VRuFeIn (F-43m) / r2SCAN / isotropic Poisson ratio (VRH): 0.312 / longitudinal wave speed cL in a polycrystal: 5.995 km s⁻¹ / S-wave velocity of the polycrystalline material: 3.137 km s⁻¹ / Debye temperature from elastic constants: 433.8 K
CrRu3 (No. 221) / r2SCAN / E_form: 0.19 eV per atom
TiCo6Ge6 (No. 191) / r2SCAN / E_form: -0.16 eV per atom
Cs2CdClI3 (Immm) / PET-OMat-S (machine-learned potential) / bulk modulus: 12 GPa
Ca2YSe3 (No. 164) / HSE06 / bulk modulus: 61 GPa
SbBSe (No. 166) / r²SCAN-L / electronic density of states near the Fermi level (within about 0.2 eV): 0.135 states/eV per atom
FeMnCo2Pt8 (P-31m), on the lattice of FeMnCo2Ni8 / r2SCAN / avg. NN distance rNN: 2.426 Å / mean distance d_avg of the 12 nearest atoms from the Pt site: 2.498 Å
FeBr3 (R-3), at 0.5 GPa / HISS / computed electronic band gap: 3.04 eV
CrTa4NbGe6 (P2/m) / MS1 / electronic density of states near the Fermi level (within about 0.4 eV): 0.575 states/eV per atom / near-EF spin polarization: 3.42 % / max. atomic spin moment ms: 3.059 μB
ordered SnPbSe0.5Te1.5 (No. 12) / PBEsol / crystallographic density Dx: 7.475 g/cm^3 / avg. NN distance rNN: 3.077 Å / unit-cell parameter a: 14.72 Å / unit-cell parameter b: 4.444 Å / unit-cell parameter c: 7.678 Å / ∠(a, c) of the conventional cell: 99.97 degrees
BaCrS2 (No. 129), biaxially strained by +3% in the (001) plane / HSE12s / max. atomic spin moment ms: 3.620 μB
Y3P2Bi (No. 164) / PBEsol / electronic density of states near the Fermi level (within about 0.4 eV): 0.293 states/eV per atom
ordered In0.4Al0.6As0.2Sb0.8 (No. 160) / LDA (remark: doubtful: it includes the strain energy of another functional's geometry) / E_form: -0.18 eV per atom
wolframite InTaO4 (P2/c) / HSE06 / unit-cell parameter a: 4.840 Å / unit-cell parameter b: 5.804 Å / unit-cell parameter c: 5.168 Å / crystallographic density Dx: 8.233 g/cm^3 / avg. NN distance rNN: 1.962 Å / ∠(a, c) of the conventional cell: 91.36 degrees; vs measured: a = 4.826, b = 5.775, c = 5.155 Å (wolframite, powder XRD, on the paper's own axes)
Au8Li (I4/mmm) / HSE06 / E_form: -0.15 eV per atom
Fe5Co2Ni (R3m) / PBEsol / electronic density of states near the Fermi level (within about 0.2 eV): 1.064 states/eV per atom / near-EF spin polarization: -58.92 % / max. atomic spin moment ms: 2.633 μB
La2MnO4 (Fmmm) / r2SCAN / E_form: -3.16 eV per atom
BeCu2SnSe4 (No. 39) / HSE06 / computed electronic band gap: 0.00 eV
ordered CdSi0.5Ge0.5P1.5Sb0.5 (No. 1) / HSE06 / E_form: -0.12 eV per atom
ordered TiIn0.5Al0.5 (No. 123), biaxially strained by +1.6% in the (100) plane / HSE06 / computed electronic band gap: 0.00 eV
LaAu4Ag (No. 216) / HSE06 / E_form: -0.49 eV per atom
Co3Ni3Pt2 (No. 160) / PBEsol / net magnetization: 0.99 Bohr magnetons per atom
IrB2 (No. 59) / optPBE-vdW / electronic density of states near the Fermi level (within about 0.2 eV): 0.286 states/eV per atom
TiSnPtS6 (No. 163), keeping the HfSnPtS6 lattice / sX-LDA / computed direct band gap: 1.431 eV